intermetallic Fe₃Pt₄In in Pmmm
functional: DFT (LDA)
density of states within about 0.2 eV of the Fermi level: 0.677 states/eV per atom
spin polarisation near the Fermi level: -40.12 %
largest spin moment on one atom: 2.864 μB
magnetocrystalline anisotropy per volume (positive for an easy axis): -5.360 MJ/m³
orbital moment of the most magnetic element: 0.065 μB

Ta5WSi8 in Amm2
functional: PET-OMAD-S (machine-learned potential)
lowest optical phonon at the zone centre (negative if imaginary): 95.51 cm⁻¹

CsCl-type BaO in Pm-3m
functional: DFT (LDA)
volume: 17 Å³/atom

scandium zinc silicide (Sc₂Zn₃Si) in Fmmm
functional: PET-OMAD-S (machine-learned potential)
formation energy: -0.5 eV/atom

OP₈Se₁₁ in P1
functional: r2SCAN+D3(BJ)
computed smallest direct gap: 2.075 eV

rhombohedral S in R-3, at 0.5 GPa
functional: r2SCAN+D3(BJ)
mean electron effective mass: 0.89 m_e

intermetallic MnAl₂Ga in P6₃/mmc, uudd state
functional: MGGAC
net magnetic moment: 0.0 μB/atom

intermetallic MnPtNiGa in F-43m, at 12 GPa
functional: DFT (LDA)
computed band gap: 0.0 eV

intermetallic CrPt₉Ag₂ in P4/mmm, ferromagnetic order
functional: DFT (LDA)
remark: doubtful: it includes the strain energy of another functional's geometry
formation energy: 0.0 eV/atom

Br₂Cl₂CrRb₂ in I4/mmm
functional: SevenNet-l3i5 (machine-learned potential)
bulk modulus: 15 GPa

C₁₈H₁₆Cl₂N₄O₂Te₂ in P-1
functional: r2SCAN+rVV10
volume: 12 Å³/atom

YbScRh2Te2 in P-4m2, +1% biaxial strain in the (001) plane
functional: DFT-PBEsol
remark: doubtful: two programs disagree under PBEsol
density of states within about 0.2 eV of the Fermi level: 0.580 states/eV per atom
energy relative to the unstrained cell: 2.314 meV/atom

intermetallic Ti₄RhCu in Cmmm
functional: DFT (LDA)
remark: doubtful: it includes the strain energy of another functional's geometry
formation energy: -0.4 eV/atom

intermetallic LuIrAl in P-62m, under biaxial strain of -2.4% in the (0001) plane
functional: DFT-r2SCAN
strain normal to the (0001) plane: 3.913 %

C₇H₇BrN₂S in P-1, at 3 GPa
functional: PET-OMat-S+D3(BJ) (machine-learned potential)
volume: 10 Å³/atom
experiment: C7H7BrN2S (P-1) at ambient pressure: volume 11.90 Å³/atom (100 K, diffraction)

intermetallic Cu₆BiSn in P-6m2
functional: DFT-HSE06
formation energy: 0.0 eV/atom

Cr2MoTe6 in C2/m
functional: rVV10
remark: doubtful
density of states within about 0.2 eV of the Fermi level: 0.615 states/eV per atom
spin polarisation near the Fermi level: 5.62 %
largest spin moment on one atom: 2.474 μB

Cd₃Hg₅Se₄Te₄ in R3m
functional: PET-OMat-S (machine-learned potential)
remark: without LO-TO splitting
highest zone-center phonon frequency: 173 cm-1

potassium scandium niobium oxide (KScNb₂O₆) in I-42m
functional: SevenNet-l3i5 (machine-learned potential)
remark: without LO-TO splitting
highest zone-center phonon frequency: 610 cm-1

AsCu₃S₄ in Pm
functional: DFT-r2SCAN
lattice constant a: 6.004 Å
lattice constant b: 4.033 Å
lattice constant c: 6.069 Å
density: 4.451 g/cm³
mean distance to the nearest neighbour: 2.254 Å
β of the conventional cell: 91.67 °
experiment: AsCu3S4 (enargite, Pmn21): density 4.45 g/cm³ (specific gravity)

GeHf₃Si₂Zr₃ in P-62m
functional: DFT (LDA)
remark: doubtful
density of states within about 0.2 eV of the Fermi level: 0.617 states/eV per atom

KMgRbSnTe₄ in P422
functional: DFT-r2SCAN
mean electron effective mass: 0.38 m_e

thallium ytterbium selenide (TlYbSe₂) in P6₃/mmc
functional: DFT-PBEsol
remark: 4f levels left out
computed smallest direct gap: 1.913 eV

Cd₃I₃Sb in Pm-3m
functional: sX-LDA
computed band gap: 0.0 eV

C₄Si₃ in C2/m, [100], [010] shear strain component = +4.5%
functional: GFN1-xTB (tight binding)
hole mass (harmonic mean over directions): 0.579 m_e
energy relative to the unstrained cell: 10.68 meV/atom
shear stress: 7.144 GPa

samarium iridium palladium silicide (Sm₂Ir₃PdSi₄) in P-4m2
functional: PBEsol+DMFT
largest lasting moment of a d shell in the paramagnet: 0.038 μB
largest instantaneous moment of a d shell: 0.772 μB
mass enhancement of the quasiparticles: 1.003

Ge₃Pt₄Si in Pm
functional: DFT-r2SCAN
formation energy: -0.5 eV/atom

HfSbTe4 in C2
functional: PET-OMAD-S (machine-learned potential)
remark: doubtful: it includes the strain energy of another functional's geometry
formation energy: -0.4 eV/atom

intermetallic Sr₃Al₂In₄ in C2/m
functional: AM05
density of states within about 0.2 eV of the Fermi level: 0.395 states/eV per atom

intermetallic Pt₂In₃ in P-3m1, -4.5% [0001] uniaxial strain, lateral dimensions fixed
functional: PET-OMAD-S (machine-learned potential)
energy relative to the unstrained cell: 32.03 meV/atom
uniaxial stress, positive in tension: -12.78 GPa

S₃SeVW in P3m1
functional: PBEsol+SOC
net magnetic moment: 0.1 μB/atom

B₂CNi₂U in I4/mmm, uniaxial [110] strain of +0.75%
functional: CHGNet 0.3.0 (machine-learned potential)
volume: 11 Å³/atom